Crystal; Space group; Case; Theory; Remark; Result; expt.
Cd1 Hg1 Se1 Te1; Pmm2; -; Stillinger-Weber (force field); without LO-TO splitting; top optical phonon 232 cm⁻¹; -
ordered In0.5Ga0.5N; R3m; -; HSEsol; -; theoretical smallest direct gap 1.063 eV; In0.5Ga0.5N (alloy, wurtzite, P63mc): band gap 1.75 eV (film, 295 K, optical absorption)
PtNiGe (platinum nickel germanide); Pm; +1.6% biaxial strain parallel to (010); MS2; -; density of states within about 0.4 eV of the Fermi level 0.273 states/eV per atom; -
ThAu2; P6/mmm; at 4.5 GPa; r2SCAN; -; lowest optical phonon at the zone centre (negative if imaginary) 67.69 cm⁻¹; -
ordered NiSe0.5S0.5; P-6m2; -; MACE-MPA-0 (machine-learned potential); -; lowest optical phonon at the zone centre (negative if imaginary) 69.31 cm⁻¹; -
thenardite (sodium sulfate); -; +3% biaxial strain parallel to (001); WC; -; theoretical band gap 4.8 eV; -
Sc3TiO6 (scandium titanium oxide); P-62m; -; HSEsol; -; net moment 0.1 μB per atom; -
Mg3Zn3Al4N8; C2; +3% uniaxial strain along [010], other dimensions held; r2SCAN; doubtful; hole mass (harmonic mean over directions) 1.199 m_e; -